Simulation summary

- AgC4N3 [Ima2]: rev-vdW-DF2 unit-cell parameter a 7.896 angstrom, lattice constant b 9.732 angstrom, lattice parameter c 6.373 angstrom, density 2.684 g/cc, ⟨dNN⟩ 1.316 angstrom, d_min(N–first shell) 1.169 angstrom; vs measured: a = 8.008, b = 10.072, c = 6.228 Å (single crystal, 250 K, single-crystal X-ray diffraction, on the paper's own axes)
- BaScCuSe3 [Cmcm], ε_[100] = +1.5%, uniaxial: DFT (r2SCAN) unit-cell parameter a 4.126 angstrom, lattice constant b 13.84 angstrom, lattice parameter c 10.24 angstrom, density 5.482 g/cc, ⟨dNN⟩ 2.618 angstrom, d_min(Sc–first shell) 2.717 angstrom
- Fe3AlInSi3 [P-1], +2% biaxial strain in the (001) plane: hybrid DFT (HSE06) unit-cell parameter a 4.658 angstrom, lattice constant b 6.541 angstrom, lattice parameter c 7.584 angstrom, density 6.314 g/cc, ⟨dNN⟩ 2.312 angstrom, d_min(Fe–first shell) 2.227 angstrom
- BaSnCuSe3 [P21/m]: DFT (r2SCAN) unit-cell parameter a 8.910 angstrom, lattice constant b 4.192 angstrom, lattice parameter c 9.076 angstrom, density 5.665 g/cc, ⟨dNN⟩ 2.716 angstrom, lattice angle β of the conventional cell 105.8 °
- η-Mn3N2 [I4/mmm], NM calculation: DFT (r2SCAN) unit-cell parameter a 2.756 angstrom, lattice parameter c 11.26 angstrom, density 7.492 g/cc, ⟨dNN⟩ 1.912 angstrom; vs measured: Mn3N2 (I4/mmm): a = 2.977, c = 12.265 Å (powder, XRD Rietveld refinement)
- SrCu2O2 [I41/amd], +1.5% biaxial strain parallel to (110): hybrid DFT (HSE06) unit-cell parameter a 5.491 angstrom, lattice parameter c 9.982 angstrom, density 5.449 g/cc, ⟨dNN⟩ 1.982 angstrom, d_min(Sr–first shell) 2.498 angstrom, maximum first-shell bond length around strontium 2.745 angstrom; vs measured: unstrained SrCu2O2 (I41/amd): a = 5.48, c = 9.82 Å, density 5.54 g/cm³ (single crystal, X-ray density, X-ray diffraction)
- Sn3PtS7Te [R3m], ε_[0001] = +3%, uniaxial: hybrid DFT (HSE06) unit-cell parameter a 7.515 angstrom, lattice parameter c 18.10 angstrom, density 5.082 g/cc, ⟨dNN⟩ 2.498 angstrom, d_min(Sn–first shell) 2.573 angstrom, maximum first-shell bond length around tin 2.853 angstrom
- Ba3In2As2P2 [Cm], +0.75% biaxial strain parallel to (001): hybrid DFT (HSE06) unit-cell parameter a 15.03 angstrom, lattice constant b 4.462 angstrom, lattice parameter c 10.47 angstrom, density 4.976 g/cc, ⟨dNN⟩ 2.786 angstrom, d_min(Ba–first shell) 3.115 angstrom
- Au2GaSn2 [Cmc21]: DFT (r2SCAN) unit-cell parameter a 4.295 angstrom, lattice constant b 13.02 angstrom, lattice parameter c 8.616 angstrom, density 9.666 g/cc, ⟨dNN⟩ 2.685 angstrom, d_min(Ga–first shell) 2.629 angstrom
- NbVReMoB4 [Amm2], -0.5% biaxial strain in the (100) plane: DFT (r2SCAN) unit-cell parameter a 12.30 angstrom, lattice constant b 3.136 angstrom, lattice parameter c 8.361 angstrom, density 9.663 g/cc, ⟨dNN⟩ 2.052 angstrom, d_min(Re–first shell) 2.270 angstrom
- B-Ta2O5 [C2/c], -2% biaxial strain in the (100) plane: hybrid DFT (HSE06) unit-cell parameter a 12.96 angstrom, lattice constant b 4.776 angstrom, lattice parameter c 5.428 angstrom, density 8.990 g/cc, ⟨dNN⟩ 1.892 angstrom, d_min(O–first shell) 1.842 angstrom; vs measured: Ta2O5 (C2/c): a = 12.785, b = 4.854, c = 5.528 Å (X-ray powder diffraction, on the paper's own axes); unstrained Ta2O5 (rhombic): density 8.2 g/cm³
- Ti6C5O [C2/m]: DFT (r2SCAN) unit-cell parameter a 5.298 angstrom, lattice constant b 9.172 angstrom, lattice parameter c 5.295 angstrom, density 4.977 g/cc, ⟨dNN⟩ 2.127 angstrom, lattice angle β of the conventional cell 109.6 °
- Au4In3Sb3 [P3m1], +2% biaxial strain parallel to (0001): DFT (r2SCAN) unit-cell parameter a 4.677 angstrom, lattice parameter c 13.02 angstrom, density 10.08 g/cc, ⟨dNN⟩ 2.829 angstrom, d_min(Au–first shell) 2.761 angstrom, maximum first-shell bond length around gold 3.223 angstrom
- Ti5Cr [Cmmm]: DFT (r2SCAN) unit-cell parameter a 4.525 angstrom, lattice constant b 13.93 angstrom, lattice parameter c 3.080 angstrom, density 4.984 g/cc, ⟨dNN⟩ 2.617 angstrom, d_min(Ti–first shell) 2.453 angstrom
- CsKO2 [C2/c]: DFT (r2SCAN) unit-cell parameter a 7.232 angstrom, lattice constant b 7.392 angstrom, lattice parameter c 6.953 angstrom, density 3.700 g/cc, ⟨dNN⟩ 2.126 angstrom, lattice angle β of the conventional cell 99.79 °
- ordered Cd0.5Hg0.5GeP1.5As0.5 [P1]: DFT (r2SCAN) unit-cell parameter a 5.781 angstrom, lattice constant b 5.820 angstrom, lattice parameter c 6.835 angstrom, density 5.623 g/cc, ⟨dNN⟩ 2.405 angstrom
- Cu3Se2 [R32], at p = 12 GPa: DFT (r2SCAN) unit-cell parameter a 6.050 angstrom, lattice parameter c 7.086 angstrom, density 7.731 g/cc, ⟨dNN⟩ 2.377 angstrom, d_min(Cu–first shell) 2.377 angstrom, maximum first-shell bond length around copper 2.552 angstrom; vs measured: Cu3Se2 (umangite, P-421m) at ambient pressure: density 6.604 g/cm³ (X-ray density)
- ordered Mg0.5Cd0.25Zn0.25Te [I-42m], -2% biaxial strain parallel to (001): hybrid DFT (HSE06) unit-cell parameter a 6.283 angstrom, lattice parameter c 26.21 angstrom, density 4.729 g/cc, ⟨dNN⟩ 2.714 angstrom, d_min(Te–first shell) 2.663 angstrom, maximum first-shell bond length around tellurium 2.820 angstrom
- Li2PbSnS2Se2 [C2]: hybrid DFT (HSE06) unit-cell parameter a 10.65 angstrom, lattice constant b 6.838 angstrom, lattice parameter c 6.775 angstrom, density 4.827 g/cc, ⟨dNN⟩ 2.501 angstrom
- Ga4Al2N5P [Cm], at p = 4 GPa: DFT (r2SCAN) unit-cell parameter a 12.05 angstrom, lattice constant b 3.247 angstrom, lattice parameter c 7.714 angstrom, density 4.945 g/cc, ⟨dNN⟩ 1.948 angstrom, d_min(P–first shell) 2.187 angstrom
- Fe3Co5Pd2 [P3m1]: DFT (r2SCAN) unit-cell parameter a 2.607 angstrom, lattice parameter c 20.65 angstrom, density 9.218 g/cc, ⟨dNN⟩ 2.510 angstrom
- V3W5 [Im-3m], ε_[111] = -1.2%, uniaxial: DFT (r2SCAN) unit-cell parameter a 6.190 angstrom, density 15.01 g/cc, ⟨dNN⟩ 2.652 angstrom, d_min(V–first shell) 2.652 angstrom, maximum first-shell bond length around vanadium 2.690 angstrom, mean ε_trans 0.398 %
- RbCrTeO6 [P312], at p = 10 GPa: DFT (PBEsol) unit-cell parameter a 5.073 angstrom, lattice parameter c 5.299 angstrom, density 5.077 g/cc, ⟨dNN⟩ 1.937 angstrom, d_min(Te–first shell) 1.931 angstrom, maximum first-shell bond length around tellurium 1.931 angstrom
- NbWGe2Si2 [C2/m], at p = 2.5 GPa: DFT (r2SCAN) unit-cell parameter a 8.732 angstrom, lattice constant b 3.282 angstrom, lattice parameter c 6.583 angstrom, density 9.067 g/cc, ⟨dNN⟩ 2.658 angstrom